formula	space group	system	method	computed min. direct gap [eV]	expt.
YAlBN3	P3m1	-	HSE06@PBE	2.938	-
SnSi3O8	C2/m	keeping the GeSi3O8 lattice	HSE06@PBE	6.484	-
wolframite-type scandium tantalate	-	-	r²SCAN0	6.828	-
paraelectric lithium niobate	-	at 6 GPa	HSE06@PBE	4.685	LiNbO3 (R3c) at ambient pressure: smallest direct gap = 3.9 eV (single crystal, 298 K, direct transition)
selenium (Se)	P3_121	-	r²SCAN+D3(BJ)	0.729	smallest direct gap = 1.95 eV (at an unstated temperature)
Ba3WS6	Fm-3m	-	HSE06	0.747	-
KI	Fm-3m	-1% uniaxial strain along [110]	GW (G0W0 from LDA)	6.032	unstrained KI (Fm-3m): band gap = 6.3 eV (direct)
BiSbTe3	-	2D sheet, +1.5% equibiaxial in-plane strain	HSE06@PBE	1.386	-
3R-tungsten disulfide	-	at 1 GPa	GFN1-xTB (tight binding)	2.115	WS2 (3R, R3m) at ambient pressure: smallest direct gap = 2.06 eV (77 K, A exciton transition energy, exciton binding not added)
cubic perovskite lead zirconate	-	-	RPBE	2.492	-
layered hexagonal aluminum nitride	-	-	PBE	3.235	AlN (F-43m): smallest direct gap = 5.93 eV (film, spectroscopic ellipsometry)
Cd2Zn2S3Se	P3m1	-	PBE	1.109	-
hafnium germanate (HfGeO4)	I-4m2	-	PBE	3.005	-
Al5P2As2Sb	Imm2	-	HSE06	1.759	-
Sb2Te3	-	sheet	PBE	0.962	-
InAl2N3	P63mc	-	HSE06	2.466	-
Sc4InN5	Immm	+2.4% uniaxial strain along [001], other dimensions held	PBEsol	0.683	-
SrPbZrHfO6	I-4	on the lattice of SrPbZrTiO6	HSE06	4.598	-
Tl3VSe4	I-43m	-	PBE	1.593	-
Ge2SeTe	P2_1/m	-	HSE06	0.995	-
WMo3Te8	P-6m2	-	PBE0@PBE	2.128	-
PbCdSeTe	R3m	at 8 GPa	HSE06	1.333	-
HfZr3Se6S2	-	2D sheet	WC	0.364	-
Mg2SnSe3	P-3m1	-	HSEsol	1.356	-
Bi5SbSeTe8	-	sheet	PBE	1.062	-
Sr2SnPbO6	Fm-3m	-	PBE0	2.046	-
Zn6S2Se3Te	P3m1	-	PBEsol	0.303	-
NaMgAs	P4/nmm	-	HSE06	1.811	-
K3Au3Sb2	R-3m	-	HSE06@PBE	1.559	-
GeSiO4	C2	under biaxial strain of +1.5% in the (001) plane	PBEsol+D3(BJ)	4.461	-
orthorhombic SiSe2	Ibam	-0.75% biaxial strain in the (001) plane	HSE06@PBE	2.839	-
Mg3CdZn4Te8	Pm	-	HSE06@PBE	2.013	-